Within r2SCAN meta-GGA, SnPdRh [Pnma] is found to have a volume of 16.2 Å³/atom. Re2Nb2Ba3K2O13 [Amm2] was studied in HSE06 hybrid DFT, where its computed band gap equals 1.33 eV. Within r2SCAN meta-GGA, Cr4CoCdS8 [F-43m] is found to have a net magnetic moment of 0.64 μB/atom. ZnFeO2 [P-4m2] was studied in r2SCAN+U, where its bulk modulus equals 139 GPa. Be2MnZrB2 [P-3m1] was studied in r2SCAN meta-GGA, where its largest atomic moment equals 2.34 μB, its magnetisation equals 0.44 T, its size of the spin polarisation at Fermi level equals 25 % and its lead of parallel spins over the best other order equals 25 meV per magnetic atom. Within r2SCAN meta-GGA, MoMg2O5 [P2_1/m] is found to have a volume of 11.9 Å³/atom. IrV2O6 [Cmmm] was studied in r2SCAN meta-GGA, where its formation energy equals -2.05 eV/atom. Within DFT (PBEsol), the (101) AlFe2B2 surface [Cmmm] is found to have a work function of 4.99 eV. Within r2SCAN meta-GGA, RbCd2MnO4(OH)4 [P-1] is found to have a volume of 13.0 Å³/atom. AuNiB [P-3m1] was studied in r2SCAN meta-GGA, where its volume equals 11.6 Å³/atom. Within r2SCAN+U+rVV10, GeW2O7 [P2_1] is found to have a formation energy of -2.03 eV/atom. The (11-1) surface of Fe6CN3 [P1] was studied in r2SCAN meta-GGA, where its surface energy equals 0.74 J/m2. FeY2S4 [Pbam] was studied in r2SCAN+rVV10, where its volume equals 20.6 Å³/atom. Within r2SCAN meta-GGA, Ge3WN6 [P2_1/m] is found to have a computed band gap of 1.78 eV. WScMgNaO6 [P2_1] was studied in r2SCAN meta-GGA, where its volume equals 10.8 Å³/atom. YCuMgO3 [P21/c] was studied in r2SCAN meta-GGA, where its volume equals 13.7 Å³/atom. Fe2AlSbS5 [P21] was studied in r2SCAN+rVV10, where its density equals 4.94 g/cm³ and its cohesive energy equals 3.99 eV/atom. TaAs2 [C2/m] was studied in r2SCAN meta-GGA, where its bulk modulus equals 144 GPa. Within r2SCAN meta-GGA, Mg2SiO4 [P4/nmm] is found to have a volume of 12.2 Å³/atom. When Mg2SiO4 (Pnma) is measured, the volume is 10.37 Å³/atom (diffraction). Within r2SCAN+U, V2ZrO6 [Aea2] (remark: the magnetic order is undecided) is found to have a largest atomic moment of 0.79 μB, a magnetisation of 0.25 T and a lead of parallel spins over the best other order of 0.0 meV per magnetic atom. Within r2SCAN+rVV10, MgB4O7 [P6_122] is found to have a bulk modulus of 213 GPa. Within r2SCAN meta-GGA, Y2Ti3Ni [R-3m] (remark: the magnetic order is undecided) is found to have a net magnetic moment of 0.33 μB/atom. Within r2SCAN meta-GGA, IrMgNaH6 [P4/nmm] is found to have a formation energy of -0.48 eV/atom. MoP2O6 [P21/m] was studied in r2SCAN meta-GGA, where its net magnetic moment equals 0.00 μB/atom. Cu4ScY3Ge2Si2 [Cmc2_1] was studied in r2SCAN+rVV10, where its density equals 6.00 g/cm³, its energy above competing phases equals 26 meV/atom, its cohesive energy equals 5.02 eV/atom and its states at Fermi level equals 0.16 per eV per atom. GaZn2SbN4 [Pm] was studied in r2SCAN+rVV10, where its net magnetic moment equals 0.00 μB/atom. Within r2SCAN meta-GGA, TaLi2O3 [Pc] is found to have a volume of 9.3 Å³/atom. Within r2SCAN+rVV10, LaGeO6P [Pc] is found to have a density of 5.43 g/cm³, an energy above competing phases of 104 meV/atom and a cohesive energy of 5.98 eV/atom. In3Ni2Sc4Si [Amm2] was studied in r2SCAN meta-GGA, where its volume equals 19.2 Å³/atom. Within r2SCAN meta-GGA, Fe2ReYB2 [R-3m] is found to have a growth of the moments for 1% more volume of 0.92 %. Within r2SCAN meta-GGA, CaC2 [P2] is found to have a volume of 16.2 Å³/atom. In experiments on CaC2 (P-1), the volume is 16.32 Å³/atom (diffraction). FeO [Ama2] was studied in r2SCAN+U, where its largest atomic moment equals 3.31 μB, its magnetisation equals 0.00 T and its lead of parallel spins over the best other order equals -71 meV per magnetic atom. Measurements on FeO (Fm-3m) find an ordered moment of 4.03 μB (for Fe, for the composition Fe₀.₉₉O, at 8 K, by neutron diffraction, on a powder).